formula; space group; system; method; remark; result; experiment
V₆PdPtSi₄; Pm; -3% uniaxial strain along [010]; HSE06; -; calculated band gap 0.0 eV; -
CoLu; Pm3̄m; -; r2SCAN; -; volume 17 Å³ per atom; -
GaInFe₆B; P6̄; no spin; HISS; -; calculated band gap 0.0 eV; -
InCr₄Mo; F4̄3m; -; LDA; -; formation energy 0.1 eV per atom; -
chalcopyrite AlAgSe₂; -; +0.5% biaxial strain in the (001) plane; AM05; -; volume 24 Å³ per atom; unstrained AlAgSe2 (I-42d): volume = 23.83 Å³/atom (diffraction)
zinc-blende GaN; -; -1.6% uniaxial strain along [110]; Tersoff (force field); -; "energy relative to the unstrained cell 2.344 meV/atom; uniaxial stress, positive in tension -4.100 GPa"; -
Sn₂Pd₂Y; I4/mmm; -; WC; doubtful: it includes the strain energy of another functional's geometry; formation energy -0.7 eV per atom; -
Cr4Mn3Ru; Pmmm; -; MACE-MPA-0 (machine-learned potential); -; bulk modulus 98 GPa; -
Mo₃Se₂S₂Te₂; Cm; at 1.5 GPa; HSE06; -; "calculated smallest direct gap 1.640 eV; hole mass (harmonic mean over directions) 0.839 m_e"; -
corundum-type Ta₂Mg₄O₉; -; -0.75% biaxial strain in the (0001) plane; MACE-MPA-0 (machine-learned potential); -; volume 11 Å³ per atom; unstrained Ta2Mg4O9 (P-3c1): volume = 10.82 Å³/atom (diffraction)
VMo₂Te₆; C2/m; -; LDA; -; "density of states within about 0.2 eV of the Fermi level 0.677 states/eV per atom; spin polarisation near the Fermi level 24.94 %; largest spin moment on one atom 1.227 μB"; -
Zn₄CuPt₅; P4/mmm; -; PBEsol; -; volume 14 Å³ per atom; -